alpha-SbO2: theory against experiment

Static dielectric constant: calculated: r2SCAN 18.3 | expt.: 10.1 (at about 2 MHz)
Density: calculated: r2SCAN+rVV10 6.62 g/cm³; PBEsol 6.528 g/cm³; r2SCAN 6.53 g/cm³ | expt.: 6.64 g/cm³ (cervantite); 6.5 g/cm³ (cervantite)
Band gap: calculated: MS2 2.23 eV; PBEsol 2.05 eV; LDA 2.21 eV; LAK 2.70 eV; r2SCAN 2.62 eV; HSE06 3.29 eV; revPBE 1.84 eV; PBE0 4.06 eV; HSE06+D3 3.47 eV; PBE 1.91 eV; revPBE+D3 2.12 eV; rev-vdW-DF2 2.04 eV; BLYP 1.71 eV; SCAN 2.38 eV | expt.: 3.26 eV (powder, UV-vis absorption at room temperature)
Volume: calculated: HSE06 13.02 Å³/atom; revPBE+D3 13.09 Å³/atom; PBE 13.66 Å³/atom; HSEsol 12.65 Å³/atom; PBE0 13.01 Å³/atom; AM05 13.17 Å³/atom; MS2 13.08 Å³/atom; vdW-DF-cx 13.05 Å³/atom; LDA 12.62 Å³/atom; PBEsol 13.04 Å³/atom; the RPA on the volume (on r2SCAN's orbitals) 12.89 Å³/atom; r2SCAN 13.04 Å³/atom; B3LYP 13.56 Å³/atom; vdW-DF3-opt2 13.2 Å³/atom | expt.: 12.90 Å³/atom (diffraction); 12.83 Å³/atom (diffraction)
Bulk modulus: calculated: r2SCAN+rVV10 112 GPa; r2SCAN 106 GPa | expt.: 143 GPa (α)
Formation energy: calculated: vdW-DF3-opt2 -1.484 eV/atom; vdW-DF-cx -1.426 eV/atom; SCAN -1.416 eV/atom; LDA -1.66 eV/atom; HSE06 -1.335 eV/atom; PBE -1.301 eV/atom; PBE0 -1.352 eV/atom; PBEsol -1.408 eV/atom; revPBE -1.151 eV/atom; rVV10 -1.464 eV/atom; vdW-DF2 -1.434 eV/atom; MACE-MPA-0 (machine-learned potential) -1.557 eV/atom; r2SCAN -1.496 eV/atom; r2SCAN+rVV10 -1.566 eV/atom | expt.: -214 kcal/mol for Sb2O4, or -1.55 eV/atom (formation enthalpy, orthorhombic, 298 K); -907.5 kJ/mol for Sb2O4, or -1.568 eV/atom (formation enthalpy, cervantite, 298.15 K); -908 kJ/mol for Sb2O4, or -1.57 eV/atom (formation enthalpy, orthorhombic)